Simulation summary

Cu1 Fe1 N2 Sr2 (space group P42/mnm) was studied in a test of r2SCAN's magnetic order (no splitting calculated), where its HSE06 mean altermagnetic band splitting equals 0.000 eV.
Within GGA-PBE, Ni2CuSn (space group Fm-3m) is found to have a density of 9.26 g/cm^3, an energy above the lowest-energy combination of other phases of 39 meV/atom, an E_coh of 4.18 eV per atom and a density of states at the Fermi level of 0.56 per eV per atom.
Cu1 Sn1 Y1 (space group P3m1) was studied in r²SCAN, where its ΔH_f equals -0.6 eV per atom.
Within r2SCAN+U, Rb2AgMoF6 (space group Fm-3m) is found to have an atomic volume of 18 Å³/atom.
H1 K1 O3 Si1 (space group Cmce) was studied in r2SCAN+rVV10, where its net magnetic moment μ equals 0.0 Bohr magnetons per atom.
Pd1 Rh1 Y2 (space group Fm-3m) was studied in r²SCAN, where its shear modulus G equals 34 GPa and its E-modulus equals 93 GPa.
Cs2 I6 Ni1 (space group P63mc) was studied in r2SCAN+rVV10, where its computed VBM–CBM gap equals 0.2 eV.
Within HSE, K1 Ta1 Te4 Tl2 (space group I-42m) is found to have a computed smallest direct gap of 2.15 eV.
Within r²SCAN, Al1 Li2 Rh1 (space group F-43m) is found to have a net magnetic moment μ of 0.0 Bohr magnetons per atom.
Within r2SCAN+rVV10, orpiment (As2S3) (space group P21/c) is found to have a net magnetic moment μ of 0.0 Bohr magnetons per atom.
Within r2SCAN+U, Cl9 Cs5 Ni2 (space group C2/m) is found to have a density of 3.46 g/cm^3 and an energy above the lowest-energy combination of other phases of 44 meV/atom.
Within r2SCAN+rVV10, ordered Rb0.5Li0.5F (space group I-42d) is found to have a density of 3.65 g/cm^3, an energy above the lowest-energy combination of other phases of 44 meV/atom and an E_coh of 4.07 eV per atom.
Measurements on BaFe2O4 (Cmc21) find a volume of 15.40 Å³/atom (diffraction). BaFe2O4 (barium monoferrite) (space group P21) was studied in r2SCAN+U, where its atomic volume equals 17 Å³/atom.
Al4 Ce1 Ru5 (space group R-3m) was studied in r²SCAN, where its density equals 8.64 g/cm^3, its E_coh equals 5.61 eV per atom and its density of states at the Fermi level equals 0.409 per eV per atom.
Ta2NiAl3 (space group P63/mmc) was studied in GGA-PBE, where its atomic volume equals 15 Å³/atom.
Within HSE, carbon nitride imide (C2HN3) is found to have a computed VBM–CBM gap of 6.1 eV.
Within r2SCAN+rVV10, Bi2 S2 Se1 (space group Pnma) is found to have a ΔH_f of -0.4 eV per atom.
RbAg2NbS4 (space group Ama2) was studied in r2SCAN+rVV10, where its ΔH_f equals -0.9 eV per atom.
ZnBe2Pt2S5 (space group I-4m2) was studied in HSEsol, where its energy above the lowest-energy combination of other phases equals 29 meV/atom.
Within r2SCAN+rVV10, Na2 Pb1 S2 (space group Pbcn) is found to have a ΔH_f of -1.0 eV per atom.
Hf1 Mg1 P2 (space group R-3m) was studied in HSE, where its density equals 5.88 g/cm^3 and its energy above the lowest-energy combination of other phases equals 32 meV/atom.
Within r²SCAN, calcium oxyapatite (Ca10O(PO4)6) is found to have a ΔH_f of -3.1 eV per atom.
Within r2SCAN+U, MnBrCl (space group Pmn21) is found to have a highest magnetic moment on any atom of 4.49 μ_B, a magnetization of 0.00 T and a lowest energy among non-FM spin configurations, referenced to FM of -26 meV per magnetic atom.
CH3O2N3S (space group P-1) was studied in r2SCAN+D4, where its computed smallest direct gap equals 4.63 eV.
K2GeAs2 (space group Ibam) was studied in r2SCAN+rVV10, where its ΔH_f equals -0.5 eV per atom.
Within r2SCANh, ordered LiBr0.75Cl0.25 (space group R-3m) is found to have a net magnetic moment μ of 0.0 Bohr magnetons per atom.
As measured, Na2S (Fm-3m) has a volume of 23.39 Å³/atom (diffraction) and a formation enthalpy of -373.2 kJ/mol, or -1.289 eV/atom (298 K). Within GGA-PBE, Na2S (sodium sulphide) (space group P-62m) (compare: structure) is found to have a PBE-optimized volume of 21.54 Å³/atom and a formation energy (DFT-PBE) of -1.038 eV per atom.
Within r²SCAN, Ba2 In5 Pd12 (space group R-3m) is found to have a bulk modulus B of 99 GPa.
B16 Ti7 Zr6 (space group R-3m) was studied in r²SCAN, where its net magnetic moment μ equals 0.0 Bohr magnetons per atom.
As measured, Hg1 Pd1 (P4/mmm) has a formation enthalpy of -11.3 kcal/mol, or -0.245 eV/atom. Within r²SCAN, Hg1 Pd1 (space group I41/amd) is found to have a ΔH_f of -0.1 eV per atom.
Br6 K1 V2 (space group R3) was studied in r2SCAN+U, where its highest magnetic moment on any atom equals 2.57 μ_B, its magnetization equals 0.22 T and its lowest energy among non-FM spin configurations, referenced to FM equals 3.3 meV per magnetic atom.
Within r²SCAN, Cr1 Mn1 S2 (space group C2/m) is found to have a ΔH_f of -1.0 eV per atom.